When NbPd2 in Immm (-2% biaxial strain in the (100) plane) is calculated with r²SCAN, the V/N is 15.3 Å³/atom.

We ran vdW-DF3-opt1 on Mg2CdAu3Zn2 in Immm and found that its V/N is 17.1 Å³/atom.

We ran PET-OMat-S (machine-learned potential) on tetragonal VNi2Al2Ga in No. 139 and found that its V/N is 12.8 Å³/atom.

We ran r²SCAN+rVV10 on PtS in P42/m (-4.5% uniaxial strain along [110]) and found that its V/N is 16.8 Å³/atom. In the lab, unstrained PtS (P42/mmc) shows a volume of 18.36 Å³/atom (diffraction).

We ran r²SCAN+D3(BJ) on trigonal Pb2CdI6 in No. 162 and found that its V/N is 41.1 Å³/atom.

When orthorhombic Ta2Ni in No. 69 is calculated with N12, the V/N is 15.2 Å³/atom. As measured, Ta2Ni (I4/mcm) has a volume of 15.55 Å³/atom (diffraction).

When rhombohedral ordered Ga0.5Al0.5N in No. 160 (+3.6% isotropic strain within the (0001) plane) is calculated with optB88-vdW, the V/N is 11.8 Å³/atom.

We ran r²SCAN on PbZn3Se4 in R3m and found that its V/N is 26.0 Å³/atom.

We ran PET-OMAD-S (machine-learned potential) on rhombohedral Zr3Nb3N4 in No. 155 and found that its V/N is 13.1 Å³/atom.

When Ag2CuPS4 in I-4 is calculated with HSE06, the V/N is 20.3 Å³/atom.

We ran GGA-PBEsol on Au7Si in Fm-3m and found that its V/N is 16.8 Å³/atom.

We ran HSE06 on trigonal SnGe8Si3 in No. 156 and found that its V/N is 23.1 Å³/atom.